Computed values

r2SCAN predicts that PdCo2Ni (space group P4/mmm) (remark: doubtful) has a magnetization M of 1.2 Bohr magnetons per atom.

PBE+U gives KNiO₂Rb (space group C2/c, monoclinic) a magnetization M of 0.0 Bohr magnetons per atom.

r2SCAN+rVV10 predicts that AgCoInPd (space group F4̄3m, cubic) (pressurized to 4 GPa) has a magnetization M of 0.5 Bohr magnetons per atom.

LDA predicts that Mn6SnGe (space group P4/mmm) (+1.5% uniaxial strain along [100]) (remark: not the ground state) has a magnetization M of 1.4 Bohr magnetons per atom.

PBE gives C₂Ir₅Mn₂Ti (space group P4/mbm, tetragonal) a magnetization M of 0.0 Bohr magnetons per atom.

PBEsol gives AgCrS₂ (space group R3m, rhombohedral) ((0001) plane strained biaxially by +2%) a magnetization M of 0.8 Bohr magnetons per atom.

revPBE gives L10 FeNi (uniaxial strain ∥ [001]: -0.75%) a magnetization M of 1.6 Bohr magnetons per atom. As measured, unstrained Fe0.5Ni0.5 (alloy, Fm-3m) has a saturation moment per atom of 1.65 μB (magnetisation).

r2SCAN gives O₆RuSr₂Zr (space group Amm2, orthorhombic) (pressurized to 2 GPa) (remark: doubtful) a magnetization M of 0.2 Bohr magnetons per atom.

PBE predicts that CrGa₄ (space group C2/m, monoclinic) has a magnetization M of 0.0 Bohr magnetons per atom.

RPBE predicts that Fe₂LaO₆Y (space group P4/mmm, tetragonal) has a magnetization M of 0.6 Bohr magnetons per atom.

SCAN gives TiCoGe2 (space group P4/mmm) a magnetization M of 0.2 Bohr magnetons per atom.

LDA gives AgCoCu₂ (space group P4/mmm, tetragonal) (pressurized to 2.5 GPa) a magnetization M of 0.4 Bohr magnetons per atom.

LAK gives CrI₆Ti (space group R3, rhombohedral) a magnetization M of 0.5 Bohr magnetons per atom.

PBE+U predicts that AlCoF₆Rb (space group Imma, orthorhombic) has a magnetization M of 0.0 Bohr magnetons per atom.

r2SCAN gives Co3ZnC (space group Pm-3m) a magnetization M of 0.9 Bohr magnetons per atom.

LDA gives FeSb2 (space group I4/mcm) (remark: not the ground state) a magnetization M of 0.6 Bohr magnetons per atom.

PBE+U predicts that CrMn2AsO7 (space group Cm) has a magnetization M of 1.0 Bohr magnetons per atom.

PBEsol gives Co₃Rh (space group P6̄m2, hexagonal) a magnetization M of 1.4 Bohr magnetons per atom.

PBE predicts that Co₅FeMnPt (space group Pmmm, orthorhombic) (uniaxial strain ∥ [010]: +2%) has a magnetization M of 1.8 Bohr magnetons per atom.

PBEsol predicts that AgB₂CoGd (space group I4̄m2, tetragonal) has a magnetization M of 1.5 Bohr magnetons per atom.

PBE gives Cr₅GeIn₃ (space group P3̄c1, trigonal) a magnetization M of 0.0 Bohr magnetons per atom.

PBE gives a 2D slab of CrSiTe₃ (under an in-plane biaxial strain of +1%) a magnetization M of 0.6 Bohr magnetons per atom.

PBEsol gives MnNiBAs (space group Pm) (at 6 GPa) a magnetization M of 0.2 Bohr magnetons per atom.

rev-vdW-DF2 gives FeMn₅Sn₂ (space group Amm2, orthorhombic) ((010) plane strained biaxially by -1.2%) a magnetization M of 1.3 Bohr magnetons per atom.